Calculated properties

1. ZnCoLa (P-62m, hexagonal): SevenNet-0 (machine-learned potential) volume 19.5 Å³ per atom
2. B2 plutonium monosulfide: SOGGA volume 18.5 Å³ per atom [measured: PuS (Fm-3m): volume = 21.27 Å³/atom (diffraction)]
3. ZrO2 (R-3m): r2SCAN+D3(BJ) volume 12.6 Å³ per atom [measured: ZrO2 (P21/c): volume = 11.88 Å³/atom (diffraction)]
4. PdHfSi (Pnma, orthorhombic), +1.5% biaxial strain in the (001) plane: PET-MAD-S 1.6 (machine-learned potential) volume 16.3 Å³ per atom [measured: unstrained PdHfSi (Pnma): volume = 16.05 Å³/atom (diffraction)]
5. AgWZr$_{2}$ (P4/mmm, tetragonal): r2SCAN volume 19.6 Å³ per atom
6. delafossite copper aluminum oxide (R-3m, rhombohedral), +2% uniaxial strain along [0001]: r2SCAN volume 10.0 Å³ per atom [measured: unstrained CuAlO2 (R-3m): volume = 10.04 Å³/atom (diffraction)]
7. η2-AlCu (C2/m), +2.25% biaxial strain in the (001) plane: PET-OMat-S (machine-learned potential) volume 14.4 Å³ per atom [measured: unstrained AlCu (C2/m): volume = 14.03 Å³/atom (diffraction)]
8. Cu$_{3}$FeF$_{7}$ (Cmmm, orthorhombic): PBEsol volume 11.8 Å³ per atom
9. Be$_{2}$HgMgTe$_{4}$ (R3m, rhombohedral): HSE06 volume 28.1 Å³ per atom
10. WZr$_{2}$S$_{2}$Se$_{4}$ (P3m1, trigonal): r2SCAN+rVV10 volume 22.9 Å³ per atom
11. NbHf$_{2}$TiO$_{8}$ (Cm, monoclinic), -2.4% uniaxial strain along [001]: PBEsol volume 12.9 Å³ per atom
12. HfGeSi$_{2}$O$_{8}$ (I-4m2, tetragonal): PBEsol volume 10.1 Å³ per atom
13. Tl2SCl4Br2 (I4/mmm): HSE06 volume 28.7 Å³ per atom
14. Fe$_{2}$HfYCGe$_{2}$ (Cm, monoclinic), at 7.5 GPa: SG4 volume 13.9 Å³ per atom
15. Ta$_{3}$Ca$_{4}$NaO$_{12}$ (Im-3m, cubic): MACE-MPA-0 (machine-learned potential) volume 13.4 Å³ per atom
16. La4AlGa3O12 (P-1): r2SCAN volume 11.6 Å³ per atom
17. Pd$_{2}$Nb (Immm, orthorhombic), +3% uniaxial strain along [100]: r2SCAN volume 15.7 Å³ per atom
18. chalcopyrite CuGaTe2 (I-42d), +0.5% uniaxial strain along [110]: PET-OMat-S (machine-learned potential) volume 28.3 Å³ per atom
19. Ga$_{3}$CoSc$_{3}$Ge$_{2}$ (P-62m, hexagonal), +0.75% uniaxial strain along [1-100]: HSE06 volume 16.7 Å³ per atom
20. Al$_{3}$NiPdPtZr$_{3}$ (P-6, hexagonal): MACE-MPA-0 (machine-learned potential) volume 17.3 Å³ per atom
21. Cd$_{2}$AuAg$_{3}$O$_{8}$ (P-1, triclinic), -1.2% biaxial strain in the (010) plane: PET-OMAD-S (machine-learned potential) volume 12.2 Å³ per atom
22. Al$_{2}$Hf$_{5}$N$_{3}$ (R-3m, rhombohedral): PET-MAD-S 1.6 (machine-learned potential) volume 14.8 Å³ per atom
23. A15 Nb3Pt (Pm-3n): HSE06 volume 17.0 Å³ per atom [measured: volume = 17.16 Å³/atom (diffraction)]
24. Pt$_{7}$Lu (Fm-3m, cubic): r2SCAN volume 16.0 Å³ per atom